Na4PdPtAs4 [C2/m] / PET-OMat-S (machine-learned potential) / volume 23 Å³ per atom
face-centered cubic cobalt / GGA-PBE / volume 11 Å³ per atom; vs experiment: volume = 11.13 Å³/atom (diffraction)
CoNiSi4 [P4/mmm] / GGA-PBEsol / volume 13 Å³ per atom
In3N2As [Imm2] / GGA-PBEsol / volume 19 Å³ per atom
B1 lithium chloride / PET-MAD-S 1.6+D3(BJ) (machine-learned potential) / volume 16 Å³ per atom; vs experiment: volume = 17.00 Å³/atom (diffraction)
MgBiSbO6 [P4_2nm] / GGA-PBEsol / volume 12 Å³ per atom
hcp copper [P6_3/mmc] / CHGNet 0.3.0 (machine-learned potential) / volume 12 Å³ per atom; vs experiment: Cu (Fm-3m): volume = 11.81 Å³/atom (diffraction)
PdPtGeSi [Pm] / GGA-PBE / volume 16 Å³ per atom
W6Mo [P-1] / GGA-PBEsol / volume 16 Å³ per atom
La2AuCuAl6 [P4mm] / PET-OMat-S (machine-learned potential) / volume 20 Å³ per atom
TiNiSi4 [R-3m] / SevenNet-l3i5 (machine-learned potential) / volume 15 Å³ per atom
HgTe [F-43m] / GGA-PBE / volume 37 Å³ per atom; vs experiment: volume = 33.70 Å³/atom (diffraction)
ordered Zr0.5Ti0.5O2 [I4_1/a] / GGA-PBE / volume 11 Å³ per atom
rocksalt cesium hydride / SevenNet-0 (machine-learned potential) / volume 33 Å³ per atom; vs experiment: volume = 32.40 Å³/atom (diffraction)
TiTaSi4 [F222] / PET-OMat-S (machine-learned potential) / volume 14 Å³ per atom
Pt2Rh [P-3m1] / PET-OMat-S (machine-learned potential) / volume 15 Å³ per atom
Mg3InPt4Zn4 [Pmm2] / GGA-PBEsol / volume 16 Å³ per atom
lanthanum oxyiodide (LaOI) [P4/nmm] / PET-OMAD-S+D3(BJ) (machine-learned potential) / volume 24 Å³ per atom; vs experiment: volume = 26.12 Å³/atom (diffraction)
Ge3SSeTe [P3m1] / GGA-PBEsol / volume 22 Å³ per atom
germanium diselenide (GeSe2) [Fdd2] / SevenNet-l3i5 (machine-learned potential) / volume 34 Å³ per atom
lithium aluminum disulfide (LiAlS2) [P3m1] / PET-OMat-S (machine-learned potential) / volume 20 Å³ per atom
NbW [Cmmm] / LDA / volume 16 Å³ per atom
Al2Ga4P3As3 [P1] / r²SCAN / volume 22 Å³ per atom
In2AlP2Sb [Imm2] / CHGNet 0.3.0 (machine-learned potential) / volume 27 Å³ per atom
ScZr2TaO8 [I-4] / SevenNet-l3i5+D3(BJ) (machine-learned potential) / volume 11 Å³ per atom
cubic niobium carbide / GGA-PBE / volume 11 Å³ per atom; vs experiment: volume = 11.16 Å³/atom (diffraction)
YScAl3N5 [Imm2] / PET-MAD-S 1.6 (machine-learned potential) / volume 10 Å³ per atom
Na6AgAuO2 [Fm-3m] / BLYP+D3(BJ) / volume 18 Å³ per atom
ordered GaTe0.25Se0.75 [P3m1] / PET-OMat-S+D3(BJ) (machine-learned potential) / volume 26 Å³ per atom
ordered Sc0.25Al0.5In0.25N [Pmmm] / r²SCAN / volume 10 Å³ per atom
beta-zirconium nitride chloride / LDA / volume 17 Å³ per atom; vs experiment: volume = 17.29 Å³/atom (diffraction)
ordered Ga0.25Al0.75Sb0.5As0.5 [Pm] / PET-MAD-S 1.6 (machine-learned potential) / volume 26 Å³ per atom